Simulation summary

- O6 Se1 Sn3 in P1̄: HSE06@PBE theoretical smallest direct gap 2.887 eV
- ordered Al₀.₅In₀.₅N in P3m1: PBEsol theoretical smallest direct gap 0.630 eV; vs experiment: Al0.5In0.5N (alloy, wurtzite, P63mc): optical gap = 2.56 eV (film, sputtered on sapphire, degenerate n-type 10^20-10^21 cm-3, Burstein-Moss shifted)
- Ge1 N4 Si2 in P2₁/m: LAK theoretical smallest direct gap 4.569 eV
- ordered ZnSn₀.₅Ge₀.₅N₂ in Pc: PBEsol theoretical smallest direct gap 0.737 eV
- Pb1 Si5 Sn2 in Pm: LAK theoretical smallest direct gap 0.572 eV
- 3R-CuInO₂, ε_biax = +1% in the (0001) plane: revPBE (remark: doubtful: the gap is so narrow that the bands may be crossed or inverted) theoretical smallest direct gap 0.427 eV
- tetragonal KNbO₃: WC theoretical smallest direct gap 2.428 eV
- cubic CaTiO₃ in Pm3̄m: WC theoretical smallest direct gap 2.328 eV; vs experiment: CaTiO3 (orthorhombic perovskite, Pnma): smallest direct gap = 3.5 eV (Gamma-Gamma, approximate)
- O6 Si2 Sn1 in C2, using the GeSi₂O₆ cell parameters: vdW-DF-C09 theoretical smallest direct gap 2.958 eV
- Bi1 Sb1 Se1 Te2, two-dimensional (2D) nanosheet: PBE theoretical smallest direct gap 1.043 eV
- CaCdGeP2 in P63mc, +1% uniaxial strain along [11-20]: HSE06 theoretical smallest direct gap 0.510 eV
- Ga5AlN6 in Cm, +1.6% biaxial strain in the (001) plane: HSE06@PBE theoretical smallest direct gap 3.330 eV
- H1 I3 K4 in P4/mmm: PBE+D3 theoretical smallest direct gap 3.445 eV
- hexagonal La₂O₂S: PBE0@PBE theoretical smallest direct gap 5.567 eV
- C1 N4 Si2 in P2₁/m, uniaxial [010] strain of +2%: RPBE theoretical smallest direct gap 2.171 eV
- Ba2ZrSnO6 in P4/mmm, +1% uniaxial strain along [100]: WC theoretical smallest direct gap 2.155 eV; vs experiment: unstrained BaZr0.5Sn0.5O3 (alloy, Pm-3m): band gap = 4.2 eV (UV-vis diffuse reflectance at room temperature)